Simulation summary

[HSE06 hybrid DFT] monoclinic Na2PbS3SeTh (Pm): me* = 0.77 mₑ
[rev-vdW-DF2] Ni2Fe3 (Immm) (remark: doubtful: it includes the strain energy of another functional's geometry): formation energy from the elements = 0.01 eV atom⁻¹
[r2SCAN+D3(BJ)] CdGa2Te4 (R-3m): D(E) averaged from about 0.2 eV below to about 0.2 eV above EF = 0.121 states/eV per atom
[PET-MAD-S 1.6 (machine-learned potential)] monoclinic Ba5S6Sn (C2/m): Hill-averaged shear modulus GH = 27.84 GPa, VRH Young's modulus = 69.22 GPa, ν_VRH = 0.243, polycrystalline longitudinal sound velocity = 4.335 km/s, isotropic aggregate VS = 2.526 km/s, Debye temperature derived from elastic moduli = 263.8 K
[DFT (PBEsol)] rhombohedral Hf4Mo (R-3m): lowest optical phonon frequency at Γ (imaginary shown as negative) = 75.04 cm⁻¹, basal-plane resistivity due to electron-phonon scattering at room temperature = 48.98 μΩ·cm, 300 K lattice-scattering resistivity along c = 42.70 μΩ·cm, electron-phonon interaction constant lambda = 0.624, electron mean free path λ (300 K) = 3.667 nm
[DFT (PBEsol)] tetragonal Au3PdZr2 (P4mm): bulk modulus = 172 GPa
[HSE06 hybrid DFT] L12 FePd3 (Pm-3m), external pressure of 10 GPa: lowest optical phonon frequency at Γ (imaginary shown as negative) = 149.2 cm⁻¹
[vdW-DF-C09] half-Heusler GePdTi, biaxially strained by -1.5% in the (110) plane: energy relative to the unstrained structure = 6.203 meV per atom, mean biaxial stress (tension positive) = -4.105 GPa
[SevenNet-l3i5 (machine-learned potential)] monoclinic Co2FeMnNi6 (Pm): Hill-averaged shear modulus GH = 95.36 GPa, VRH Young's modulus = 244.2 GPa, largest normal-mode wavenumber at the simulation cell's Brillouin-zone center = 349.4 cm⁻¹, alloy formation enthalpy from the R3m parent compounds FeCoNi3 and MnCoNi3 = 10.55 meV per atom, ν_VRH = 0.281, polycrystalline longitudinal sound velocity = 5.851 km/s
[DFT (PBEsol)] tetragonal AsMg2Na2P (P4mm): bulk modulus = 37 GPa
[DFT (PBEsol)] orthorhombic TeO2 (tellurium dioxide) (P2_12_12_1): Debye temperature derived from elastic moduli = 289.2 K; vs measured: TeO2 (P43212): Debye temperature 232 K (calorimetric, specific heat down to 0.06 K)
[MACE-MPA-0 (machine-learned potential)] tetragonal Au4Hf (I4/m): average volume per atom = 18.2 Å³/atom
[HSE06 hybrid DFT] Zr2InC (R-3m): D(E) averaged from about 0.2 eV below to about 0.2 eV above EF = 0.239 states/eV per atom, average vF = 6.848 10⁵ m/s
[PET-OMat-S (machine-learned potential)] tetragonal Nb3W2 (I4/mmm): second-order elastic constant C44 = 31.45 GPa, ν_VRH = 0.402, polycrystalline longitudinal sound velocity = 4.672 km/s, isotropic aggregate VS = 1.889 km/s, Debye temperature derived from elastic moduli = 246.1 K
[r2SCAN+D3(BJ)] hexagonal AsC2Ti3 (P6_3/mmc): D(E) averaged from about 0.4 eV below to about 0.4 eV above EF = 0.414 states/eV per atom
[r2SCAN meta-GGA] Cs2MgH4 (I4/mmm) (remark: without LO-TO splitting): highest-frequency Γ mode without LO–TO splitting = 1051 cm⁻¹
[rMGGAC] GeSiO4 (Cmmm), +1.5% shear strain between [001] and [100]: computed energy gap = 4.17 eV
[rev-vdW-DF2] monoclinic Ge3RuSiW (Cm) (remark: doubtful: it includes the strain energy of another functional's geometry): formation energy from the elements = -0.01 eV atom⁻¹
[DFT (PBEsol)] orthorhombic AlAsInP (Pmm2), uniaxial [001] strain of +0.75%: lowest optical phonon frequency at Γ (imaginary shown as negative) = 45.56 cm⁻¹
[r2SCAN meta-GGA] orthorhombic C2CaMgRh2 (Fmmm) (remark: without LO-TO splitting): highest-frequency Γ mode without LO–TO splitting = 853 cm⁻¹
[WC] tetragonal Nb2Si2Zr (P4/mbm): D(E) averaged from about 0.2 eV below to about 0.2 eV above EF = 0.274 states/eV per atom
[PET-MAD-S 1.6 (machine-learned potential)] V3Zn4 (P6/mmm): second-order elastic constant C11 = 135.3 GPa, second-order elastic constant C12 = 116.8 GPa, second-order elastic constant C13 = 60.99 GPa, second-order elastic constant C33 = 230.3 GPa, second-order elastic constant C44 = -7.80 GPa
[HSE06 hybrid DFT] orthorhombic GeSc3Te2 (Immm): formation energy from the elements = -1.25 eV atom⁻¹
[PET-OMat-S+D3(BJ) (machine-learned potential)] RbBaSb (P4/nmm): formation energy from the elements = -0.72 eV atom⁻¹
[DFT (PBEsol)] rhombohedral AuK4RbSb2 (R-3m): computed direct band gap = 1.204 eV
[r2SCAN meta-GGA] cubic PoS3Sr4 (Pm-3m): average volume per atom = 31.0 Å³/atom
[rMS-RPBEl] AlSiO3 (P-31m): hole effective mass mh* harmonically averaged over directions = 0.840 mₑ
[r2SCAN meta-GGA] orthorhombic Al3As2Sb (Imm2): average volume per atom = 24.9 Å³/atom
[SevenNet-0 (machine-learned potential)] tetragonal CoPt8 (I4/mmm) (remark: without LO-TO splitting): highest-frequency Γ mode without LO–TO splitting = 147 cm⁻¹
[HSE06 hybrid DFT] tetragonal At2Cs2K2O (I4/mmm): bulk modulus = 10 GPa
[r2SCAN+D3(BJ)+SOC] trigonal S2SnTe2Zr (P3m1): D(E) averaged from about 0.2 eV below to about 0.2 eV above EF = 0.165 states/eV per atom
[optB86b-vdW] cubic Co4NiTa (F-43m): net magnetic moment μ = 0.63 Bohr magnetons per atom